Simulation summary

Crystal; Symmetry; System; Functional; Result; experiment
tetragonal sodium thioantimonate; P-42_1c; -; DFT (PBE); "hole effective mass m_h* harmonically averaged over directions 1.058 m_e; highest Γ-point phonon frequency of the simulation cell 377.6 cm⁻¹"; -
(10-10) Al5InSb6 surface; P31m; 13.1 Å film; DFT-LDA; IP 5.10 eV; -
(100) TaNbO5 surface; Pmn2_1; 9.5 Å film; DFT (PBEsol); IP 5.90 eV; -
Cu2NiSn; Cmcm; -; DFT (PBE); cell volume per atom 14.0 Å3/atom; Cu2NiSn (Fm-3m): volume 13.26 Å³/atom (diffraction)